Calculated properties

DFT (r2SCAN) run on Hf4CN3 in I4/mmm finished: D(E) averaged from about 0.2 eV below to about 0.2 eV above EF = 0.242 states/eV per atom
DFT (r2SCAN) run on ZnCr₄SiC₂ in No. 187, -1.6% isotropic strain within the (0001) plane finished: D(E) averaged from about 0.2 eV below to about 0.2 eV above EF = 0.597 states/eV per atom
DFT (PBE) run on ReMoC₂Se₂ in No. 10 finished: D(E) averaged from about 0.2 eV below to about 0.2 eV above EF = 0.378 states/eV per atom
vdW-DF-cx run on PtGe in P63/mmc finished: D(E) averaged from about 0.2 eV below to about 0.2 eV above EF = 0.465 states/eV per atom, average electron speed at the Fermi level = 7.510 10⁵ m/s, structural energy difference relative to the Pnma form = 63.86 meV per atom
DFT (PBEsol) run on Re3S4Se2, sheet finished: D(E) averaged from about 0.2 eV below to about 0.2 eV above EF = 0.367 states/eV per atom
optB88-vdW run on GaPtLi₂ in No. 216, ε_biax = +3% in the (110) plane, all other strains zero finished: D(E) averaged from about 0.2 eV below to about 0.2 eV above EF = 0.354 states/eV per atom, average electron speed at the Fermi level = 8.262 10⁵ m/s
DFT (PBEsol) run on hexagonal close-packed zinc, uniaxial strain ε = +1% along [0001] finished: D(E) averaged from about 0.2 eV below to about 0.2 eV above EF = 0.184 states/eV per atom, average electron speed at the Fermi level = 14.60 10⁵ m/s, uniaxial stress (+ tensile, − compressive) = 1.569 GPa
DFT (PBE) run on Nb₃TaC₂N₂ in No. 8 finished: D(E) averaged from about 0.2 eV below to about 0.2 eV above EF = 0.422 states/eV per atom
DFT (PBEsol) run on NbW3 in Cmmm, +3% biaxial strain in the (001) plane finished: D(E) averaged from about 0.2 eV below to about 0.2 eV above EF = 0.428 states/eV per atom, ΔE vs. the undeformed cell = 38.79 meV per atom, average in-plane stress (tensile positive) = 12.33 GPa
DFT (r2SCAN) run on WSnSeTe₃ in No. 156, pressure: 1 GPa finished: D(E) averaged from about 0.2 eV below to about 0.2 eV above EF = 0.380 states/eV per atom
DFT (PBE) run on NiAl2 in Immm, -1.6% biaxial strain in the (001) plane finished: D(E) averaged from about 0.2 eV below to about 0.2 eV above EF = 0.282 states/eV per atom, average electron speed at the Fermi level = 7.498 10⁵ m/s, ΔE vs. the undeformed cell = 2.926 meV per atom, average in-plane stress (tensile positive) = -1.679 GPa
DFT (r2SCAN) run on Pt₄NiCo₂Ir in No. 123 finished: D(E) averaged from about 0.2 eV below to about 0.2 eV above EF = 0.707 states/eV per atom, spin polarization around the Fermi energy = -23.76 %, maximum site-projected spin moment = 2.119 μB
LDA (VWN) run on PdGeAs in No. 216, lattice parameters set to NiGeAs values finished: D(E) averaged from about 0.2 eV below to about 0.2 eV above EF = 0.473 states/eV per atom, average electron speed at the Fermi level = 7.358 10⁵ m/s
DFT (PBEsol) run on lutetium monosulfide in No. 194 finished: D(E) averaged from about 0.2 eV below to about 0.2 eV above EF = 0.577 states/eV per atom, average electron speed at the Fermi level = 4.661 10⁵ m/s
DFT (PBE) run on PtW in No. 51, -2% isotropic strain within the (100) plane finished: D(E) averaged from about 0.2 eV below to about 0.2 eV above EF = 0.667 states/eV per atom, average electron speed at the Fermi level = 4.005 10⁵ m/s, ΔE vs. the undeformed cell = 25.59 meV per atom, average in-plane stress (tensile positive) = -13.77 GPa
DFT (PBEsol) run on Al₇Ni in No. 187, +1.5% isotropic strain within the (0001) plane finished: D(E) averaged from about 0.2 eV below to about 0.2 eV above EF = 0.388 states/eV per atom, ΔE vs. the undeformed cell = 3.544 meV per atom, average in-plane stress (tensile positive) = 2.371 GPa
DFT (r2SCAN) run on NiCoGe₂ in No. 31, under +4.5% shear between [001] and [010] finished: D(E) averaged from about 0.2 eV below to about 0.2 eV above EF = 0.325 states/eV per atom, ΔE vs. the undeformed cell = 10.85 meV per atom, shearing stress = 5.888 GPa
PBE+D4 run on GaCuSeTe in No. 123 finished: D(E) averaged from about 0.2 eV below to about 0.2 eV above EF = 0.421 states/eV per atom, average electron speed at the Fermi level = 7.370 10⁵ m/s
DFT (r2SCAN) run on Mo₂Nb in No. 164 finished: D(E) averaged from about 0.2 eV below to about 0.2 eV above EF = 0.832 states/eV per atom, average electron speed at the Fermi level = 5.866 10⁵ m/s
revPBE run on MoZrN₂ in No. 164, lattice parameters set to TiMoN₂ values finished: D(E) averaged from about 0.2 eV below to about 0.2 eV above EF = 0.298 states/eV per atom, average electron speed at the Fermi level = 3.910 10⁵ m/s
vdW-DF-cx run on L12 Fe3Pt in Pm-3m finished: D(E) averaged from about 0.2 eV below to about 0.2 eV above EF = 1.149 states/eV per atom, average electron speed at the Fermi level = 3.179 10⁵ m/s, spin polarization around the Fermi energy = -39.48 %, isotropic shear modulus μ (Hill approximation) = 44.82 GPa, aggregate Young's modulus Y (VRH) = 123.8 GPa, elastic stiffness coefficient c11 = 190.8 GPa
DFT (PBEsol) run on Pd₅La in No. 191, lattice parameters set to LaCo₅ values finished: D(E) averaged from about 0.2 eV below to about 0.2 eV above EF = 0.592 states/eV per atom
DFT (PBE) run on NiIr₂Fe in No. 123 finished: D(E) averaged from about 0.2 eV below to about 0.2 eV above EF = 1.192 states/eV per atom, average electron speed at the Fermi level = 3.118 10⁵ m/s, maximum site-projected spin moment = 2.751 μB
RPBE run on BaAl4 in I4/mmm, +4.5% biaxial strain in the (001) plane finished: D(E) averaged from about 0.2 eV below to about 0.2 eV above EF = 0.348 states/eV per atom, ΔE vs. the undeformed cell = 23.82 meV per atom, average in-plane stress (tensile positive) = 3.121 GPa
DFT (PBE) run on HfZr₄CN₄ in No. 160 finished: D(E) averaged from about 0.2 eV below to about 0.2 eV above EF = 0.316 states/eV per atom
BLYP run on CoCu3 in Cmmm, +3% uniaxial strain along [100] finished: D(E) averaged from about 0.2 eV below to about 0.2 eV above EF = 0.675 states/eV per atom, average electron speed at the Fermi level = 3.420 10⁵ m/s, spin polarization around the Fermi energy = -52.19 %, maximum site-projected spin moment = 1.337 μB
DFT-LDA run on Sn₂NiCu₅ in No. 25, uniaxial strain ε = -1.2% along [001] finished: D(E) averaged from about 0.2 eV below to about 0.2 eV above EF = 0.337 states/eV per atom, uniaxial stress (+ tensile, − compressive) = -0.997 GPa
DFT (PBEsol) run on Cu₃Pt₂Co₃ in No. 99, -3% isotropic strain within the (001) plane finished: D(E) averaged from about 0.2 eV below to about 0.2 eV above EF = 0.871 states/eV per atom, spin polarization around the Fermi energy = -51.42 %, maximum site-projected spin moment = 1.674 μB, ΔE vs. the undeformed cell = 17.43 meV per atom, average in-plane stress (tensile positive) = -8.394 GPa
DFT (r2SCAN) run on D03 GaFe₃ in No. 225, pressure: 5 GPa finished: D(E) averaged from about 0.2 eV below to about 0.2 eV above EF = 0.919 states/eV per atom, average electron speed at the Fermi level = 2.973 10⁵ m/s, spin polarization around the Fermi energy = -62.07 %, maximum site-projected spin moment = 2.501 μB; vs experimental value: GaFe3 (Fm-3m) at ambient pressure: ordered moment = 2.5 μB (for Fe)
DFT-LDA run on HfPdSe4 in P2/m finished: D(E) averaged from about 0.2 eV below to about 0.2 eV above EF = 0.287 states/eV per atom
DFT (PBE) run on Pt3CoGeSi3 in Pm finished: D(E) averaged from about 0.2 eV below to about 0.2 eV above EF = 0.302 states/eV per atom
DFT (PBEsol) run on Sn₂Au in No. 225 finished: D(E) averaged from about 0.2 eV below to about 0.2 eV above EF = 0.538 states/eV per atom